Simulation summary

Task: estimate the DFT (PBE) result for Pb4TeS3 [Pm-3m] (remark: doubtful: the cell and its end members may not have kept one structure).
Answer: ΔH_mix relative to PbTe (Fm-3m) and PbS (Fm-3m) 70.81 meV atom⁻¹

Q: What does PET-MAD-S 1.6 (machine-learned potential) give for ZrSiC2 [P3m1]?
A: The volume per atom is 13.4 A^3/atom.

Task: estimate the DFT (PBEsol) result for MgAuSb [F-43m, No. 216] (remark: doubtful).
Answer: electronic density of states near the Fermi level (within about 0.4 eV) 0.172 states/eV per atom

Task: estimate the PBE0 result for gallium antimonide-I (uniaxial [111] strain of +2.25%, laterally clamped).
Answer: computed lowest direct bandgap 1.284 eV
In experiments on unstrained GaSb (ZnS type, F-43m), the band gap is 0.7 eV (298 K).

Task: estimate the DFT (PBEsol) result for AlB2-type tantalum diboride [P6/mmm, No. 191].
Answer: elastic stiffness constant C33 482.3 GPa, elastic stiffness constant C44 227.7 GPa, ω_max(Γ) of the simulation cell 820.1 cm^-1, Poisson's ratio νH in the Hill approximation 0.227, longitudinal wave velocity of the polycrystalline aggregate 6.973 km s⁻¹ and aggregate shear-wave velocity VS 4.143 km s⁻¹

Task: estimate the DFT (PBEsol) result for anti-CdCl2-type cesium monoxide.
Answer: volume per atom 33.8 A^3/atom
In the lab, it shows a volume of 33.10 Å³/atom (diffraction).

Q: What does DFT (PBEsol) give for NiAs-type PtSb [P6_3/mmc, No. 194] (remark: without LO-TO splitting)?
A: The ω_max(Γ) is 188 cm^-1.

Task: estimate the DFT (PBEsol) result for ScInN2 [P3m1, No. 156].
Answer: volume per atom 14.8 A^3/atom

Task: estimate the HSE06@PBE result for zinc silicon nitride [R3m, No. 160] ((0001) plane strained biaxially by +1.5%).
Answer: computed lowest direct bandgap 2.029 eV

Task: estimate the PET-MAD-S 1.6 (machine-learned potential) result for AlTaCN [P3m1].
Answer: volume per atom 12.5 A^3/atom

Task: estimate the DFT (PBEsol) result for zinc-blende gallium(III) phosphide.
Answer: polycrystalline shear modulus in the Voigt-Reuss-Hill approximation 53.16 GPa, Hill-averaged Young's modulus 132.1 GPa, elastic stiffness constant C11 135.0 GPa, elastic stiffness constant C12 60.71 GPa, elastic stiffness constant C44 67.59 GPa and ω_max(Γ) of the simulation cell 359.3 cm^-1
In the lab, GaP (F-43m) shows a shear modulus of 55.3 GPa (isotropic average of measured elastic constants), a Young's modulus of 139 GPa (polycrystal, 298 K), a C11 of 141.2 GPa (single crystal, 300 K), a C12 of 63 GPa (zincblende) and a C44 of 70.47 GPa (zincblende, single crystal, 300 K, n-type, 1-8e16 cm-3).

Task: estimate the DFT (r2SCAN) result for NaCl-type cadmium telluride.
Answer: electronic density of states near the Fermi level (within about 0.2 eV) 0.420 states/eV per atom, ⟨vF⟩ 5.010 10⁵ m/s and energy relative to zinc blende 171.8 meV atom⁻¹